Simulation summary

Within vdW-DF-cx, Sc2InAl2N5 [#166] (R-3m atomic arrangement with 25% mixed pairs) (remark: doubtful: it includes the strain energy of another functional's geometry) is found to have a ΔH_f of -1.50 eV/atom. Within SevenNet-l3i5 (machine-learned potential), MnP-type FeAs [Pnma] is found to have an average volume per atom of 13.5 Å3/atom. When it is measured, the volume is 13.82 Å³/atom (diffraction).